Calculated properties

Compound	Symmetry	System	Theory	V/N [Å^3/atom]	experimental value
Al2 B1 N3	#156	under an applied pressure of 8 GPa	r²SCAN	8.7	-
SrCdZnAs2	P3m1	-	r2SCAN+D4	24.0	-
Al2 As1 P1	#156	-	GGA-PBEsol	21.7	-
Ga2TeSe	P-6m2	-2% biaxial strain in the (0001) plane	PET-OMat-S+D3(BJ) (machine-learned potential)	26.4	-
O2 Si1	#9	under an applied pressure of 4 GPa	non-SCC DFTB (tight binding)	12.2	O2 Si1 (Cc) at ambient pressure: volume 14.65 Å³/atom (diffraction)
Co1 Mn2 Pd1	#123	[001] axis strained uniaxially by +2%	GGA-PBEsol	12.9	-
Hg1 S1 Te1 Zn1	#156	-	GGA-PBEsol	26.5	-
vacancy-ordered double perovskite Cs2HfI6	-	+2% equibiaxial strain in (110)	RPBE	57.9	unstrained Cs2HfI6 (Fm-3m): volume 43.46 Å³/atom (diffraction)